Q: What does GGA-PBEsol give for NbAs (No. 109) (under biaxial strain of +2.4% in the (100) plane, other dimensions fixed) (remark: without LO-TO splitting)?
A: The top zone-centre optical mode is 253 cm^-1.
In the lab, unstrained NbAs (non-centrosymmetric body-centred tetragonal (NbAs type), I41md) shows a highest zone-centre phonon of 268.2 cm⁻¹ (single crystal, 300 K, polarized micro-Raman).

Task: estimate the GGA-PBEsol result for Al4GaInP2As4 (No. 8) ((100) in-plane biaxial strain of +2%) (remark: without LO-TO splitting).
Answer: top zone-centre optical mode 408 cm^-1

Task: estimate the PET-OMat-S (machine-learned potential) result for LiPdBa2 (No. 160) (using the Ba2NiLi cell parameters) (remark: without LO-TO splitting).
Answer: top zone-centre optical mode 338 cm^-1

Q: What does PET-OMat-S (machine-learned potential) give for ordered AlAs0.8Sb0.2 (No. 82) (remark: without LO-TO splitting)?
A: The top zone-centre optical mode is 340 cm^-1.

Task: estimate the GGA-PBEsol result for Be2MgSeS2 (No. 9) (uniaxial ε_[001] = +2.4%, ε⊥ = 0) (remark: without LO-TO splitting).
Answer: top zone-centre optical mode 549 cm^-1

Q: What does LDA give for GaHg2AgTe4 (No. 121) (remark: without LO-TO splitting)?
A: The top zone-centre optical mode is 210 cm^-1.

Q: What does GAM give for TlHg2LiTe2Se2 (No. 5) (remark: without LO-TO splitting)?
A: The top zone-centre optical mode is 297 cm^-1.

Task: estimate the GGA-PBEsol result for Cu2BaSe2 (No. 141) (remark: without LO-TO splitting).
Answer: top zone-centre optical mode 313 cm^-1

Task: estimate the GGA-PBEsol result for Be2Hg2SSe3 (No. 156) (remark: without LO-TO splitting).
Answer: top zone-centre optical mode 597 cm^-1

Task: estimate the HSE result for Zn2Sb2O7 (C2/m) (remark: without LO-TO splitting).
Answer: top zone-centre optical mode 932 cm^-1

Q: What does r²SCAN give for NaC2S2 (No. 12) (remark: without LO-TO splitting)?
A: The top zone-centre optical mode is 1483 cm^-1.

Q: What does GGA-PBEsol give for ordered AlP0.6Sb0.4 (No. 160) ((10-10) in-plane biaxial strain of -4.5%) (remark: without LO-TO splitting)?
A: The top zone-centre optical mode is 464 cm^-1.